Computed values

* GaBN2 [P3m1], under biaxial strain of +2% in the (0001) plane, other dimensions fixed: PBEsol (remark: without LO-TO splitting) highest zone-center phonon 1029 cm⁻¹
* Ta5Al [Cmmm], uniaxial strain ∥ [010]: +2.25%, transverse dimensions constant: r2SCAN mean distance to the nearest neighbour 2.835 Å, shortest distance from Ta to its first shell of neighbours 2.826 Å, longest distance from Ta to its first shell of neighbours 3.443 Å
* Co5CuTi6 [Cmmm], -2% biaxial strain parallel to (100): r2SCAN (remark: doubtful) volume 13.2 Å³ per atom
* Pb2Hg3ZnS6 [P3m1]: WC (remark: doubtful: it includes the strain energy of another functional's geometry) formation energy -0.27 eV per atom
* cubic perovskite KYbF3: PBEsol onset of strong absorption (10 per μm) 7.599 eV, reflectance at 589 nm 3.894 %, refractive index at 589 nm 1.492, extinction coefficient at 589 nm 0.000, refractive index at 193 nm 1.659, extinction coefficient at 193 nm 0.028
* ThSi2-type YSi2 [I41/amd]: N12 volume 17.8 Å³ per atom; vs expt.: YSi2 (P6/mmm): volume 17.71 Å³/atom (diffraction)
* ZrTiPd2Si4 [Pm]: WC (remark: doubtful: it includes the strain energy of another functional's geometry) formation energy -0.56 eV per atom
* Sn2HfH8 [C2/m]: vdW-DF2 density of states within about 0.4 eV of the Fermi level 0.169 states/eV per atom
* Ga4PAs3 [Amm2]: PBEsol calculated smallest direct gap 0.698 eV; vs expt.: Ga4PAs3 (alloy, F-43m): band gap 1.72 eV (film, photoluminescence)
* WMo2VO8 [P2/m]: PBEsol volume 10.5 Å³ per atom
* Y2CN2O2 [P-3m1]: LDA calculated band gap 3.86 eV
* Sc2Hf5ZrN8 [I4/mmm]: r2SCAN density of states within about 0.4 eV of the Fermi level 0.277 states/eV per atom